Task: estimate the HSEsol result for Au3 Er1 Li2 (#123) (remark: not the ground state; doubtful: the run may have ended in a false, metastable or unconverged electronic or spin state).
Answer: DOS near EF (about ±0.2 eV) 0.480 states/eV per atom, spin polarisation in the vicinity of the Fermi level -47.93 % and maximum spin magnetic moment on a single atom 2.381 μB

Q: What does DFT-r2SCAN give for Nb7 Sn1 (#139)?
A: The DOS near EF (about ±0.2 eV) is 1.137 states/eV per atom.

Q: What does DFT-PBEsol give for In2 Pd1 (#225)?
A: The DOS near EF (about ±0.2 eV) is 0.374 states/eV per atom, the avg. Fermi velocity vF is 11.70 10⁵ m/s, the GH is 27.42 GPa, the VRH Young's modulus is 74.76 GPa, the elastic stiffness c11 is 125.0 GPa and the elastic stiffness c12 is 74.21 GPa.

Q: What does AM05 give for Ge1 Pd1 Pt1 Si1 (#6) (uniaxial strain ε = -2% along [001])?
A: The DOS near EF (about ±0.2 eV) is 0.247 states/eV per atom.

Task: estimate the mBEEF result for C3 Ga2 Nb5 (#166).
Answer: DOS near EF (about ±0.2 eV) 0.320 states/eV per atom

Task: estimate the DFT-PBEsol result for Y1 Zn2 (#227) (remark: doubtful: the average over energy may be far from the value at the Fermi level itself, and can even change the other way).
Answer: DOS near EF (about ±0.2 eV) 0.705 states/eV per atom

Q: What does optB88-vdW give for B4 V3 (#71) (uniaxial strain ε = +3% along [001])?
A: The DOS near EF (about ±0.2 eV) is 0.434 states/eV per atom.

Task: estimate the HSE03 result for Pd5PtC2 (C2).
Answer: DOS near EF (about ±0.2 eV) 0.324 states/eV per atom

Q: What does DFT-PBEsol give for CsCl-type PbSe?
A: The DOS near EF (about ±0.2 eV) is 0.487 states/eV per atom and the avg. Fermi velocity vF is 5.246 10⁵ m/s.

Task: estimate the DFT-HSE06 result for Mg1 Pd2 Zr1 (#194).
Answer: DOS near EF (about ±0.2 eV) 0.543 states/eV per atom, GH 32.37 GPa, VRH Young's modulus 89.49 GPa, elastic stiffness c11 172.9 GPa, elastic stiffness c12 99.76 GPa and elastic stiffness c13 98.24 GPa

Q: What does WC give for Al2 As3 In2 N1 (#25) (cell parameters taken from In₂Al₂NP₃)?
A: The DOS near EF (about ±0.2 eV) is 0.027 states/eV per atom.

Task: estimate the DFT (LDA) result for Co1 Cu2 Ga2 Pt1 Zr2 (#115).
Answer: DOS near EF (about ±0.2 eV) 0.653 states/eV per atom

Task: estimate the DFT-r2SCAN result for Fe3 Ni5 (#166).
Answer: DOS near EF (about ±0.2 eV) 0.827 states/eV per atom, spin polarisation in the vicinity of the Fermi level -66.54 % and maximum spin magnetic moment on a single atom 2.923 μB

Q: What does DFT-r2SCAN give for RuIr2Ge (Fm-3m)?
A: The DOS near EF (about ±0.2 eV) is 0.875 states/eV per atom, the avg. Fermi velocity vF is 3.786 10⁵ m/s, the spin polarisation in the vicinity of the Fermi level is -41.27 % and the maximum spin magnetic moment on a single atom is 1.658 μB.

Task: estimate the HISS result for Al1 Mo5 (#65).
Answer: DOS near EF (about ±0.2 eV) 0.658 states/eV per atom

Q: What does r²SCAN+rVV10 give for C2 Si1 W1 (#160) (uniaxial strain ε = +0.8% along [1-100])?
A: The DOS near EF (about ±0.2 eV) is 0.390 states/eV per atom and the avg. Fermi velocity vF is 3.495 10⁵ m/s.

Task: estimate the HSE12s result for In (I4/mmm).
Answer: DOS near EF (about ±0.2 eV) 0.419 states/eV per atom and avg. Fermi velocity vF 16.48 10⁵ m/s

Q: What does vdW-DF-C09 give for Ir1 Mg1 Sc2 (#123) (under biaxial strain of +0.5% in the (110) plane)?
A: The DOS near EF (about ±0.2 eV) is 0.610 states/eV per atom, the avg. Fermi velocity vF is 3.950 10⁵ m/s, the total energy per atom referenced to zero strain is 0.350 meV atom⁻¹ and the ⟨σ∥⟩ (tension positive) is 0.553 GPa.

Q: What does DFT-r2SCAN give for Fe2 Mn1 Ni2 Pt1 (#12)?
A: The DOS near EF (about ±0.2 eV) is 0.633 states/eV per atom, the spin polarisation in the vicinity of the Fermi level is -54.86 % and the maximum spin magnetic moment on a single atom is 3.732 μB.

Task: estimate the DFT-r2SCAN result for hexagonal FeGe (P6/mmm) (+3% uniaxial strain along [0001], other dimensions held).
Answer: DOS near EF (about ±0.2 eV) 0.506 states/eV per atom, spin polarisation in the vicinity of the Fermi level 0.88 %, maximum spin magnetic moment on a single atom 2.440 μB, total energy per atom referenced to zero strain 8.768 meV atom⁻¹ and uniaxial tensile stress (negative in compression) 6.054 GPa
In the lab, unstrained FeGe (hexagonal, P6/mmm) shows an ordered moment of 1.7 μB (for Fe, neutron diffraction).

Q: What does BEEF-vdW give for Nb1 Pd4 Ta1 (#65) (under biaxial strain of -1% in the (001) plane)?
A: The DOS near EF (about ±0.2 eV) is 0.664 states/eV per atom.

Task: estimate the r²SCAN+rVV10 result for Ag2 Ga3 Y2 (#12).
Answer: DOS near EF (about ±0.2 eV) 0.368 states/eV per atom

Q: What does r²SCAN+rVV10 give for Hf1 Se6 Ta1 Ti1 (#156)?
A: The DOS near EF (about ±0.2 eV) is 0.345 states/eV per atom, the GH is 26.68 GPa, the VRH Young's modulus is 64.87 GPa, the elastic stiffness c11 is 128.2 GPa, the elastic stiffness c12 is 28.31 GPa and the elastic stiffness c13 is 10.51 GPa.

Task: estimate the r²SCAN+rVV10 result for NiWAs2 (P63/mmc) (on the lattice of NiWP2).
Answer: DOS near EF (about ±0.2 eV) 0.229 states/eV per atom

Task: estimate the LDA (VWN) result for ZrNb4Co (P4/mmm).
Answer: DOS near EF (about ±0.2 eV) 1.288 states/eV per atom

Task: estimate the SCAN+rVV10 result for Cr1 Mn1 W2 (#225) (cell parameters taken from Nb₂CrMn).
Answer: DOS near EF (about ±0.2 eV) 0.804 states/eV per atom, avg. Fermi velocity vF 3.557 10⁵ m/s, spin polarisation in the vicinity of the Fermi level 50.93 % and maximum spin magnetic moment on a single atom 2.353 μB

Q: What does DFT-PBEsol give for B1 Fe1 (#63) (uniaxial [010] strain of +1.5%, laterally clamped)?
A: The DOS near EF (about ±0.2 eV) is 0.820 states/eV per atom, the avg. Fermi velocity vF is 2.538 10⁵ m/s, the spin polarisation in the vicinity of the Fermi level is -50.10 %, the maximum spin magnetic moment on a single atom is 1.245 μB, the magneto-crystalline anisotropy energy per atom (positive values indicate an easy axis) is 0.031 meV atom⁻¹ and the E_MCA/V (easy axis positive) is 0.626 MJ/m³.
In experiments on unstrained B1 Fe1 (Pnma), the ordered moment is 1.1 μB (for Fe, 4 K, magnetisation) and the magnetic anisotropy constant is 0.4 MJ/m³ (an effective constant for the orthorhombic crystal, at room temperature).

Q: What does DFT-PBEsol give for Zr3TiAs4 (P3m1)?
A: The DOS near EF (about ±0.2 eV) is 0.335 states/eV per atom, the GH is 72.05 GPa, the VRH Young's modulus is 182.3 GPa, the elastic stiffness c11 is 188.1 GPa, the elastic stiffness c12 is 89.26 GPa and the elastic stiffness c13 is 99.85 GPa.

Q: What does DFT-PBEsol give for CuRhNi2Al2 (Amm2)?
A: The DOS near EF (about ±0.2 eV) is 0.494 states/eV per atom.

Q: What does DFT (LDA) give for N2 Si1 Zn1 (#187)?
A: The DOS near EF (about ±0.2 eV) is 0.257 states/eV per atom and the avg. Fermi velocity vF is 5.397 10⁵ m/s.

Task: estimate the DFT (LDA) result for Mn3 Pt1 (#223) (two-up, one-down spin sequence).
Answer: DOS near EF (about ±0.2 eV) 1.399 states/eV per atom, spin polarisation in the vicinity of the Fermi level 9.61 % and maximum spin magnetic moment on a single atom 1.723 μB
Experimentally, Mn3 Pt1 (Cu3Au type, Pm-3m) has an ordered moment of 3 μB (for Mn, 77 K, atomically ordered).

Task: estimate the PBEsol+SOC result for ZrFeRhTl (F-43m).
Answer: DOS near EF (about ±0.2 eV) 0.319 states/eV per atom and avg. Fermi velocity vF 2.552 10⁵ m/s